Formula & Symmetry & System & Theory & Remark & Result & experiment \\
\hline
ordered Mg$_{0.5}$Zn$_{0.5}$O & R$\bar{3}$m & +2.4% biaxial strain in the (0001) plane, other dimensions held & SCAN & - & theoretical smallest direct gap 3.326 eV & Mg0.5Zn0.5O (alloy, P63mc): band gap 4.5 eV (film) \\
Li$_2$AuSn & F$\bar{4}$3m & - & DFT-PBE & doubtful: it includes the strain energy of another functional's geometry & energy of formation -0.5 eV per atom & - \\
SrSnO$_2$ & R3m & - & DFT-PBE & - & lowest optical phonon at the zone centre (negative if imaginary) 101.8 cm⁻¹; mean electronic relative permittivity 5.805 & - \\
TaRuCoTi & P4mm & - & DFT-PBE & - & energy of formation -0.4 eV per atom & - \\
ordered Ga$_{1.5}$Al$_{0.5}$O$_3$ & Cm & +1% uniaxial strain along [010] & HSE06@PBE & - & theoretical smallest direct gap 4.474 eV & Ga1.5Al0.5O3 (alloy, monoclinic beta, C2/m): band gap 5.15 eV (film, XPS energy loss onset) \\
cubic barium zirconium oxide & - & at 1.5 GPa & DFT (LDA) & - & static permittivity 57 & BaZrO3 (perovskite, Pm-3m) at ambient pressure: static permittivity 40 (ceramic) \\
gallium monoselenide (GaSe) & - & freestanding sheet & vdW-DF2 & - & ionization potential 6.0 eV & - \\
K$_2$Ag$_2$GeSe$_4$ & Fddd & - & HSEsol & - & theoretical band gap 1.9 eV & K2Ag2GeSe4 (orthorhombic): band gap 2.0 eV \\